Formula; Symmetry; System; Functional; Remark; Result; measured
Ba2PbTiO6; P4mm; neutral Va_Ti, 40-atom simulation cell; HSE06; -; "calculated energy gap between occupied and unoccupied states 0.000 eV; total magnetic moment per cell 4 μB; maximum spin magnetic moment on a single atom 0.882 μB"; -
GaAl6PAs6; P1; -; HSE06@PBE; -; "calculated widest DOS gap near the Fermi level EF 2.079 eV; calculated energy gap between occupied and unoccupied states 2.079 eV"; -
1T-hafnium disulfide; -; two-dimensional structure, 2 monolayers; PBEsol; -; electron affinity (EA) 5.3 eV; -
KFe2S3; Cmcm; neutral Va_S (4-fold site), 24-atom simulation cell; PBEsol; doubtful; "electronic density of states near the Fermi level (within about 0.4 eV) 0.518 states/eV per atom; DOS spin polarization near EF 4.58 %; total magnetic moment per cell 3.881 μB; maximum spin magnetic moment on a single atom 1.950 μB"; -
tantalum nitride; -; (11-20)-cut slab, ≈7 Å thick, Ta → V substitution at the outermost Ta sites; LDA; -; "electronic density of states near the Fermi level (within about 0.2 eV) 0.638 states/eV per atom; DOS spin polarization near EF 11.12 %; maximum spin magnetic moment on a single atom 0.978 μB"; -
Li2GeSe2S; Cc; -; PBE; -; V/N 23 Å^3/atom; -
ordered Zr0.25Ti0.75O2; Cmmm; neutral Va_Ti (site 2 of 2), pure-element reservoirs, 24-atom supercell; PBEsol; -; E_form 15.4 eV; -
CaFeP2O7; P-1; neutral Ca-on-Fe antisite, 44-atom cell; HSE06; -; "calculated energy gap between occupied and unoccupied states 3.822 eV; total magnetic moment per cell 12 μB; maximum spin magnetic moment on a single atom 3.735 μB"; -
WSSe; -; neutral Va_S in a sheet, 36-atom simulation cell; HSE06; doubtful; electron affinity (EA) 3.5 eV; -
Na3Ta2NbO9; P-3m1; -; PBE; -; ΔHf -2.6 eV atom⁻¹; -
Sc2PbSnO6; R3; Ti_Sc (site 1 of 2), 1/6 substitution; r²SCAN; doubtful: it includes the strain energy of another functional's geometry; substitution energy 1.8 eV; -
Fe2Pt3Ni3; P-4m2; neutral Va_Fe (next to 8 Ni and 4 Pt), biaxially strained by -2% in the (001) plane, supercell of 32 atoms, pure-element chemical potentials; PBEsol; -; E_form 1.6 eV; -
zinc blende aluminum phosphide(110); F-43m; 15.5 Å slab; PBEsol; -; surface energy σ 1.0 J m⁻²; -
ordered In0.75Ga0.25N; P-43m; -; PW91; doubtful: it includes the strain energy of another functional's geometry; ΔHf 0.0 eV atom⁻¹; -
yttrium niobate; P21; -; HSE06@PBE; -; calculated VBM–CBM gap 4.6 eV; YNbO4 (C2/c): band gap = 4.4 eV (transmittance)
tetragonal SiS2; I-42d; (110) surface, 13.6 Å film; HSEsol; -; calculated minimum direct band gap 3.503 eV; -
wurtzite cadmium telluride; P63mc; -; bond-order (force field); -; V/N 34 Å^3/atom; CdTe (F-43m): volume = 34.01 Å³/atom (diffraction)
In3GaSb3P; R3m; -; PBEsol; -; incompressibility 49 GPa; -
W2MoN3; P-6m2; neutral B_i, biaxially strained by +2% in the (0001) plane, supercell of 24 atoms, pure-element chemical potentials; PBE; doubtful: it includes the strain energy of another functional's geometry; E_form 1.7 eV; -
hexagonal zinc telluride(11-20); P63mc; 6.5 Å slab; MACE-MPA-0+D3(BJ) (machine-learned potential); -; surface energy σ 0.4 J m⁻²; ZnTe (F-43m): surface energy = 0.56 J/m² ((110) face, fracture energy, fracture experiments)
ordered Sn0.5Ge0.5O2; P2/c; -; HSE06; -; calculated minimum direct band gap 2.954 eV; -
Ga2AlPSb2; P3m1; (11-20) surface, 6.3 Å film; PET-OMAD-S (machine-learned potential); -; surface energy σ 0.6 J m⁻²; -
HfIrSi2(100); Pmn21; 8.1 Å slab; revPBE; -; electronic density of states near the Fermi level (within about 0.2 eV) 0.438 states/eV per atom; -
LiFeP; P4/nmm; Cu_Li, with 12.5% copper; vdW-DF-cx; -; electronic density of states near the Fermi level (within about 0.4 eV) 0.589 states/eV per atom; -
In2Ga3AsN4; P1; Sn substituting for Ga (site 1 of 3), 1 in 9; PET-OMat-S (machine-learned potential); -; substitution energy 1.2 eV; -
K5NaAu2O2; I4/mmm; -; MACE-MPA-0 (machine-learned potential); -; incompressibility 21 GPa; -
hexagonal La2O3; P-3m1; (0001) surface, 12.1 Å film; PBEsol; -; ionisation energy 5.6 eV; -
Al3As2Sb; I-4m2; -; PBE; -; "unit cell dimension a 4.170 Å; length of lattice vector c 17.69 Å"; -
InGaSSe; R3m; sheet, 2 layers; PBE+D3(BJ); -; ionisation energy 5.8 eV; -
CdSn3O4; Amm2; two-dimensional structure, 2 monolayers; LDA; doubtful; electron affinity (EA) 4.9 eV; -
Sr2MgB2S6; C2/m; P_S (3-fold site), 1/18 substitution; PBEsol; -; "calculated widest DOS gap near the Fermi level EF 0.546 eV; calculated energy gap between occupied and unoccupied states 0.546 eV"; -
Ga2InPAs2; I-4m2; -; PBEsol; -; "unit cell dimension a 4.039 Å; length of lattice vector c 17.28 Å; mass per unit volume 5.126 g/cc; nearest-neighbor distance averaged over all atoms 2.451 Å; minimum interatomic distance 2.403 Å"; -